DFT results

We ran r2SCAN meta-GGA on LaHfTi2Ta3N10 (Amm2) and found that its enthalpy of formation is -1.5 eV per atom.
In the lab, Cu2Se (F-43m) shows a volume of 16.60 Å³/atom (diffraction). When Cu2Se (P43212) is calculated with r2SCAN meta-GGA, the cell volume per atom is 16 Å^3/atom.
When CsLuSc4Zr2N8 (R-3m, #166) is calculated with r2SCAN meta-GGA, the calculated VBM–CBM gap is 0.7 eV.
We ran r2SCAN+rVV10 on SnGe5(101) (P-1, #2) and found that its specific surface energy is 1.2 J/m2.
We ran r2SCAN meta-GGA on CsTiS2 (Immm) (remark: the magnetic order is undecided) and found that its highest magnetic moment on any atom is 0.71 μB, its magnetization is 0.00 T and its FM stabilisation energy against the most favourable competing order is -0.9 meV per magnetic atom.
We ran r2SCANh on Mg15Hf16OsN32 (P-4m2, #115) and found that its enthalpy of formation is -1.6 eV per atom.
We ran r2SCAN meta-GGA on BaCaSi (P4/nmm) and found that its density ρ is 3.37 g/cm3, its E_compound − E_competing phases is -40 meV per atom and its E_coh per atom is 3.47 eV per atom.
When AgNb3VS8 (R3m, #160) is calculated with r2SCAN+rVV10, the elongation of the equilibrium morphology is 1, the degree of flatness of the equilibrium particle shape is 5.33, the percentage of total facet area from the dominant form in the equilibrium morphology is 72 %, the weighted surface energy γ̄ (Wulff shape) is 0.43 J/m2 and the formation energy E_f of 5 nm NPs is -0.986 eV per atom.
We ran HSE06 hybrid DFT on Nb3I6F (Cmce, #64) and found that its calculated VBM–CBM gap is 0.9 eV.
We ran r2SCAN meta-GGA on Sc2HfTaRu4(01-18) (R-3m, #166) and found that its specific surface energy is 2.5 J/m2.
When CaF2 (Fm-3m) is measured, the density is 3.186 g/cm³ (fluorite, from X-ray cell) and the cohesive energy is 372.6 kcal/mol. We ran r2SCAN+rVV10 on CaF2 (Fm-3m) and found that its density ρ is 3.26 g/cm3, its E_compound − E_competing phases is -1358 meV per atom and its E_coh per atom is 5.62 eV per atom.
When Zr2Ni3Si4(111) (Cmce, #64) (no spin) is calculated with r2SCAN meta-GGA, the specific surface energy is 2.0 J/m2.
When HgSn7S8 (Pmc21, #26) is calculated with r2SCAN+rVV10, the density ρ is 5.37 g/cm3, the E_compound − E_competing phases is 42 meV per atom and the E_coh per atom is 3.55 eV per atom.
When Pa2Ta4Al7 (R-3m, #166) is calculated with r2SCAN meta-GGA, the highest magnetic moment on any atom is 0.84 μB, the magnetization is 0.12 T, the absolute value of the spin polarization at E_F is 14 % and the FM stabilisation energy against the most favourable competing order is 7 meV per magnetic atom.
When the (0001) surface of HgZr(BO3)2 (R-3) is calculated with r2SCAN meta-GGA, the specific surface energy is 0.6 J/m2.
When CsAlTaSi2N5 (P3) is calculated with r2SCAN+rVV10, the cell volume per atom is 19 Å^3/atom.
We ran HSE06 hybrid DFT on Ba2MoO5 (Pna21, #33) and found that its calculated minimum direct energy gap is 4.20 eV.
We ran r2SCAN meta-GGA on the (110) surface of CaBi2O4 (P42/mbc) and found that its specific surface energy is 0.4 J/m2.
When Sc2Pt5Al (Pbam, #55) is calculated with r2SCAN meta-GGA, the enthalpy of formation is -1.2 eV per atom.
When Cu2ZnSiTe4 (stannite, I-42m) is measured, the density is 5.77 g/cm³ (300 K, X-ray). When Cu2ZnSiTe4 (I-4) is calculated with r2SCAN meta-GGA, the density ρ is 5.71 g/cm3, the E_compound − E_competing phases is 9 meV per atom and the E_coh per atom is 3.11 eV per atom.
When CaY3Al8 (R3m, #160) is calculated with r2SCAN meta-GGA, the calculated VBM–CBM gap is 0.0 eV.
We ran HSE06 hybrid DFT on Mg3Ga6Al4Sn3P16 (P-43n, #218) and found that its calculated minimum direct energy gap is 2.34 eV and its calculated SOC-corrected band gap is 2.31 eV.
When EuZrSi2O7(010) (C2, #5) is calculated with r2SCAN meta-GGA (remark: may be polar), the specific surface energy is 1.3 J/m2.
We ran G₀W₀@r2SCAN on GaSiTe (R-3m, #166) (start: r²SCAN) and found that its min. E_g^dir (G0W0, r2SCAN start) is 1.91 eV and its E_g,dir − E_g (G0W0 on r2SCAN) is 0.44 eV.